When zinc indium gallium oxide (Zn2InGaO5) (space group P63/mmc) (+1.5% isotropic strain within the (0001) plane) is calculated with PBEsol, the cell length a is 3.356 Å, the lattice constant c is 22.09 Å, the density is 6.093 g/cc, the mean nearest-neighbour (NN) spacing is 1.979 Å, the shortest Zn–neighbor distance in the first coordination shell is 1.958 Å and the distance from Zn to its farthest first-shell neighbor is 2.016 Å. As measured, unstrained Zn2InGaO5 (P63/mmc) has a = 3.291, c = 22.485 Å (single crystal, single-crystal XRD).

When Al2In2O3S3 (space group R3) (under an applied pressure of 15 GPa) is calculated with MACE-MPA-0 (machine-learned potential), the cell volume per atom is 12.8 Å3/atom.

We ran PBE on C5Si4Ta (space group R3m) and found that its cell volume per atom is 11.3 Å3/atom.

When aluminium carbide (Al4C3) (space group R-3m) (lattice parameters set to Ga4C3 values) is calculated with LDA, the calculated electronic band gap is 1.12 eV. Experimentally, unstrained Al4C3 (R-3m) has a band gap of 2.0 eV (approximate value).

When iron cobalt oxide (FeCo2O4) (space group Imma) is calculated with PBE+U, the maximum local spin moment is 4.270 μB.

We ran HSE06 on BiScO3 (space group R3c) and found that its calculated electronic band gap is 4.22 eV.

When Cu2SSe (space group P3m1) is calculated with r²SCAN+D4, the calculated electronic band gap is 0.00 eV.

When Na2MgSn (space group P63/mmc) (+3% biaxial strain in the (0001) plane) is calculated with PBEsol, the cell volume per atom is 28.6 Å3/atom. As measured, unstrained Na2MgSn (P63/mmc) has a volume of 27.85 Å³/atom (293 K, diffraction).